Computed values

CuV2F12 in P-1, sheet, 1 layer; BEEF-vdW; electron affinity (EA): 7.73 eV
Hf1 Mg4 O12 Ti2 Zr1 in R3, #146; SevenNet-0+D3(BJ) (machine-learned potential); Debye temperature from elastic wave velocities: 578.2 K
rock-salt PbSe in Fm3̄m, #225, Pd-on-Pb substitution, 1/16 substitution; MS-PBEl (remark: doubtful: it includes the strain energy of another functional's geometry); energy of substitution: 2.04 eV
Al1 Cu2 In1 S3 Se1 in P1, #1; HSE06; computed maximum bandgap in the neighbourhood of the Fermi energy: 1.893 eV; computed occupied-unoccupied gap: 1.893 eV
monoclinic FeAsO₄ in P2₁/c, #14; r²SCAN+rVV10 (remark: not the ground state); largest atomic spin magnetic moment: 3.973 μ_B [lab value: ordered moment 4.01 μB (for Fe, 4.2 K, time-of-flight neutron powder diffraction)]
(101)-oriented Ag1 Cu5 Zn4 surface in P4/mmm, #123, film 8.6 angstroms in thickness; LDA; WF: 4.53 eV
FeCo2NiSe6 in R3; HISS; DOS within ~0.4 eV of EF: 0.237 states/eV per atom
F1 Lu1 S1 in R3̄m, #166; PBEsol; mean atomic volume: 17.9 Å³ per atom [lab value: volume 18.72 Å³/atom (diffraction)]
Mo2 S5 Te1 W1 in P3m1, #156, Sb-on-Te substitution, 1/7 substitution; r²SCAN+rVV10; energy of substitution: 0.91 eV
MgY2Cu2 in P4/mbm, neutral Mg-on-Y antisite, 30-atom cell, from the pure elements; r²SCAN+D3(BJ)-ATM; E_form: 0.67 eV
chalcopyrite AgInS₂ in I4̄2d, #122, Ga-on-In substitution, 1/10 substitution; LDA (remark: doubtful: it includes the strain energy of another functional's geometry); energy of substitution: -0.34 eV
Cu1 Sb2 Ti5 in C2/c, #15; PBEsol; DOS within ~0.4 eV of EF: 1.172 states/eV per atom